Simulation summary

PET-OMat-S (machine-learned potential) gives AlB2-type tantalum diboride a volume of 9 A^3/atom. As measured, it has a volume of 8.81 Å³/atom (diffraction).

r2SCAN meta-GGA predicts that the neutral Te vacancy in a sheet of WSeTe (36-atom simulation cell, with respect to the elemental phases) (remark: doubtful: it includes the strain energy of another functional's geometry) has a defect formation energy of 1.9 eV.